{"formula": "NaLi2Rh3Se6", "sg": "R-3, #148", "xc": "r2SCAN", "calculated Eg^dir [eV]": 1.010}
{"formula": "HgZnSeTe", "sg": "Pmm2, #25", "xc": "WC", "calculated bandgap energy [eV]": 0.00}
{"formula": "InAu2Sb", "sg": "P4/mmm, #123", "case": "uniaxially strained by +1% along [100], zero transverse strain", "xc": "r2SCAN", "average nearest-neighbor distance [angstrom]": 2.850, "smallest first-neighbour distance of gold [angstrom]": 2.850, "distance from gold to the furthest atom in its first coordination sphere [angstrom]": 2.862}
{"formula": "Ti2NbVO8", "sg": "P2/m, #10", "case": "+1.5% isotropic strain within the (001) plane", "xc": "AM05", "net magnetization [μB/atom]": 0.17}
{"formula": "Mg2V3O8", "sg": "C2/m, #12", "case": "+1.5% isotropic strain within the (001) plane", "xc": "HSE06", "largest local spin magnetic moment μ_spin [μ_B]": 0.985, "strain energy [meV/atom]": 2.991, "mean in-plane normal stress in the tension-positive convention [GPa]": 3.304}
{"formula": "Ta3Nb4", "sg": "I4/mmm", "xc": "MACE-MPA-0 (machine-learned potential)", "formation enthalpy [eV per atom]": 0.00}
{"formula": "WN", "sg": "P63mc", "xc": "PET-OMAD-S (machine-learned potential)", "elastic Debye temperature θD [K]": 415.0}
{"formula": "Rb2AgHoF6", "sg": "P4/mmm, #123", "xc": "r2SCAN", "remark": "doubtful: it includes the strain energy of another functional's geometry", "E − E(I4/m ordering) [meV/atom]": 57.89}
{"formula": "Bi3SbTe3", "sg": "P2_1/m, #11", "xc": "PBEsol", "remark": "doubtful: the gap is so narrow that the bands may be inverted", "hole conductivity effective mass (directional harmonic mean) [m₀]": 0.206}
{"formula": "NaBeBi", "sg": "P4/nmm, #129", "xc": "HSE06", "calculated Eg^dir [eV]": 0.825, "hole conductivity effective mass (directional harmonic mean) [m₀]": 0.139}
{"formula": "ScCuSSe", "sg": "C2/m, #12", "xc": "RPA@r2SCAN", "formation enthalpy [eV per atom]": -1.42}
{"formula": "rock-salt SnTe", "experimental value": "volume = 31.55 Å³/atom (diffraction)", "xc": "AM05", "atomic volume [Å³/atom]": 31.7}
{"formula": "Cs2CaV2O7", "sg": "I4/mmm", "xc": "PBE+U", "formation enthalpy [eV per atom]": -2.42}
{"formula": "RbBaAs", "sg": "P-62m, #189", "case": "lattice fixed to that of KBaAs", "xc": "SevenNet-0 (machine-learned potential)", "Hill-averaged shear modulus GH [GPa]": 8.92, "Young's modulus E in the Hill approximation [GPa]": 24.12, "single-crystal elastic constant C11 [GPa]": 35.87, "single-crystal elastic constant C12 [GPa]": 23.17, "single-crystal elastic constant C13 [GPa]": 18.15, "single-crystal elastic constant C33 [GPa]": 54.78}
{"formula": "Ir2PtAl3", "sg": "P4/mmm", "xc": "rev-vdW-DF2", "single-crystal elastic constant C33 [GPa]": 254.5, "single-crystal elastic constant C44 [GPa]": 99.14, "Poisson's ratio (Hill)": 0.318, "polycrystalline longitudinal sound velocity [km/s]": 5.093, "polycrystalline transverse sound velocity [km/s]": 2.634, "elastic Debye temperature θD [K]": 364.4}
{"formula": "YAu3B2", "sg": "P6/mmm, #191", "xc": "SevenNet-0 (machine-learned potential)", "single-crystal elastic constant C44 [GPa]": 37.83, "Poisson's ratio (Hill)": 0.454, "polycrystalline longitudinal sound velocity [km/s]": 4.538, "polycrystalline transverse sound velocity [km/s]": 1.315, "elastic Debye temperature θD [K]": 176.6}